First-principles data

Compound; Space group; Case; Method; Result; measured
FeNb₃Se₆; P6₃22; -; Meep, on r2SCAN; "wire-grid polarizer extinction ratio at 365 nm 23.3 dB; transmittance of the wire-grid polariser at a wavelength of 365 nm 67 %"; -
monoclinic copper germanium sulfide(110) surface; Cc; -; r²SCAN; E_surf 0.44 J m-2; -
LaMn₂P₂(103) surface; I4/mmm; -; r²SCAN; E_surf 0.86 J m-2; -
Hf₃Ni₃Sb₄; I4̄3d; -; Boltzmann equation in the hybrid HSE06; "ratio of largest to smallest principal lattice thermal conductivity at room temperature from the phonon Boltzmann equation at the HSE06 level 1.00; lowest directional lattice thermal conductivity at room temperature from the Boltzmann transport equation with HSE06 3.13 W/m-K; mean phonon Γ/ω (HSE06, 300 K) 0.9 %; orientationally averaged κph at room temperature from the BTE with HSE06 force constants 3.13 W/m-K"; thermal conductivity = 2.7 W/(m K) (polycrystal, 295 K, measured total thermal conductivity)
MgZr₂Ga₂; P4/mbm; -; r2SCAN, with independent particles; "k_film(193 nm) 2.46; film refractive index at 193 nm 1.79; absorber thickness for OD = 3 at λ = 193 nm 43 nm"; -
chalcopyrite lithium indium telluride; I4̄2d; -; HSE06; "calculated minimum vertical gap between the valence and conduction bands 2.29 eV; ρ 4.72 g cm⁻³; energy relative to competing phases -44 meV/atom"; band gap = 1.5 eV (tetragonal, direct), density = 4.87 g/cm³ (tetragonal)
In2TeSe; P-6m2; -; strained cells' levels (r2SCAN, without spin-orbit coupling); deformation potential constant for holes 2.7 eV; -
Cd₄TeSe₃; Pmm2; -; B3LYP; static k value 10.9; -
MnB2O4; P21/c; -; r2SCAN+U; enthalpy of formation -2.51 eV/atom; -
BaCuSn₂(131) surface; Cmcm; -; GGA-PBEsol; work function φ 3.41 eV; -
ordoñezite (zinc antimonate); -; (101) slab; r²SCAN; E_surf 1.43 J m-2; -
Dy₉Al₅S₂₁; R3; -; r²SCAN; "G 38 GPa; elastic modulus 97 GPa"; -